Calculated properties

## chlorargyrite (AgCl), under biaxial strain of -3% in the (111) plane, other dimensions fixed
MACE-MPA-0 (machine-learned potential) results
total energy per atom referenced to zero strain: 11.83 meV atom⁻¹
mean in-plane stress (negative in compression): -3.010 GPa

## MgZn2In2O6 (space group R3m), +0.8% biaxial strain in the (0001) plane
DFT-PBE results
CBM effective mass: 0.18 mₑ

## Ge2 S1 Te1 (space group Cm), uniaxial strain ε = +1.2% along [100]
DFT-PBE results
remark: doubtful: the result may have an error that comes from the set-up or the analysis
longest Ge bond length in the first coordination shell: 3.247 Å

## Hf1 O4 Ti1 (space group P-4m2)
DFT-r2SCAN results
formation energy per atom: -3.4 eV/atom
experiment: Hf1 O4 Ti1 (orthorhombic alpha-PbO2 type, disordered, Pbcn): formation enthalpy = -2034 kJ/mol, or -3.513 eV/atom (powder, 298 K, oxide-melt solution calorimetry with tabulated oxide enthalpies)

## Ge1 Pb1 S1 Te1 (space group Pmm2)
DFT-PBEsol results
formation energy per atom: -0.2 eV/atom

## Ca2 P1 (space group R-3m), -1% biaxial strain parallel to (0001)
PBE+D3(BJ) results
density of electronic states g(E) within roughly 0.2 eV on either side of the Fermi level: 0.644 states/eV per atom
average Fermi velocity: 2.882 10⁵ m/s
total energy per atom referenced to zero strain: 1.482 meV atom⁻¹
mean in-plane stress (negative in compression): -0.734 GPa

## Co1 N1 O2 Sr1 (space group P4/mmm)
DFT-PBEsol results
cell volume per atom: 11 Å^3/atom

## Al1 In1 N2 (space group P-4m2), with the lattice vectors of AlGaN2
DFT-PBE results
CBM effective mass: 0.22 mₑ

## AlPO4 tridymite (space group P6_3mc)
DFT-PBE results
formation energy per atom: -2.6 eV/atom
experiment: AlPO4 (phase not stated): formation enthalpy = -1733.8 kJ/mol (single crystal, 298 K)

## As2 Ga1 Sb1 (space group P3m1)
rSCAN results
density of electronic states g(E) within roughly 0.2 eV on either side of the Fermi level: 0.142 states/eV per atom

## Ga1 In2 N3 (space group P3m1)
DFT-HSE06 results
calculated smallest valence-to-conduction band gap at the same k-point: 0.879 eV

## CoAl2 (space group P-3m1), spins ferromagnetic
DFT (LDA) results
a-axis length: 2.739 Å
c-axis lattice parameter: 6.005 Å
mass density: 4.805 g cm⁻³
avg. NN distance r_NN: 2.401 Å

## Br1 In1 O1 (space group Pmmn), uniaxial strain ε = +1.5% along [010]
GW (G₀W₀@PBE) results
calculated smallest valence-to-conduction band gap at the same k-point: 3.644 eV

## Re1 Ru2 Si2 Y1 (space group Cmmm)
AM05 results
density of electronic states g(E) within roughly 0.2 eV on either side of the Fermi level: 0.826 states/eV per atom

## hexagonal close-packed La
DFT-PBEsol results
density of electronic states g(E) within roughly 0.2 eV on either side of the Fermi level: 1.782 states/eV per atom

## Ge2 Pb1 Si1 (space group P-4m2), with the lattice vectors of SnSiGe2
DFT-r2SCAN results
avg. NN distance r_NN: 2.473 Å
average Pb-site bond length (4 nearest neighbors): 2.640 Å

## CuPt-ordered Ga2PAs, under biaxial strain of +2% in the (0001) plane, other dimensions fixed
SCAN results
total energy per atom referenced to zero strain: 10.65 meV atom⁻¹
mean in-plane stress (negative in compression): 3.780 GPa

## ZrHfO4 (space group I-4m2), on the lattice of ZrTiO4
GW (G₀W₀@PBE) results
calculated smallest valence-to-conduction band gap at the same k-point: 6.301 eV

## Zn2SSe (space group P-4m2), +1% biaxial strain in the (001) plane
DFT (LDA) results
calculated smallest valence-to-conduction band gap at the same k-point: 1.588 eV

## Hf1 O6 Si2 (space group C222), with the lattice vectors of TiSi2O6
DFT-PBE results
CBM effective mass: 0.58 mₑ

## Al2 In1 N4 Sc1 (space group I-4)
PET-OMAD-S (machine-learned potential) results
remark: without LO-TO splitting
highest optical phonon frequency at Γ: 665 cm-1

## L12 TiPd3 (space group Pm-3m)
DFT-PBEsol results
average Fermi velocity: 2.535 10⁵ m/s
direction-averaged Drude plasma frequency: 2.623 eV
orientation-averaged ρλ product: 31.73 10⁻¹⁶ Ω m²

## Mn4 Se1 Te3 (space group Pm-3m)
DFT-PBEsol results
remark: not the ground state; doubtful
formation energy per atom: 0.1 eV/atom

## Al1 B2 (space group P6/mmm)
revPBE results
cell volume per atom: 9 Å^3/atom

## Ga1 In1 P2 (space group Pmc2_1), Pm atomic arrangement with 67% mixed pairs
DFT-PBE results
cell volume per atom: 24 Å^3/atom

## C1 Nb1 (space group Fm-3m), with the lattice vectors of HfC
DFT-PBE results
remark: without LO-TO splitting
highest optical phonon frequency at Γ: 408 cm-1
experiment: unstrained C1 Nb1 (Fm-3m): zone-centre TO phonon = 17 THz (zone-centre optical mode, TO and LO not distinguished)

## As1 Ni2 Sb1 Zn2 (space group P4mm), ε = -1.5% along [001], all other strain components zero
DFT-PBE results
density of electronic states g(E) within roughly 0.2 eV on either side of the Fermi level: 0.395 states/eV per atom

## Al2 Se4 Zn1 (space group I-4), uniaxial strain ε = -3% along [001]
DFT-r2SCAN results
m_h* (harmonic average over directions): 0.508 mₑ
total energy per atom referenced to zero strain: 2.905 meV atom⁻¹
uniaxial tensile stress (negative in compression): -1.232 GPa

## LiMnAs (space group P4/nmm)
DFT-PBE results
highest spin moment of any atom: 4.090 Bohr magnetons
experiment: ordered moment = 3.72 μB (for Mn, at 1.6 K, by neutron diffraction, on a powder)

## Ga3 N4 Y1 (space group P-43m)
PET-OMat-S (machine-learned potential) results
formation energy per atom: -0.6 eV/atom

## Hg1 Te2 Zn1 (space group P-4m2), -3% biaxial strain parallel to (110)
PET-OMat-S (machine-learned potential) results
remark: without LO-TO splitting
highest optical phonon frequency at Γ: 167 cm-1

## Cd1 Mg1 Se1 Te1 (space group P4/mmm)
DFT-PBEsol results
mass density: 5.937 g cm⁻³
avg. NN distance r_NN: 2.869 Å
a-axis length: 4.057 Å
c-axis lattice parameter: 5.834 Å
average Cd-site bond length (6 nearest neighbors): 2.885 Å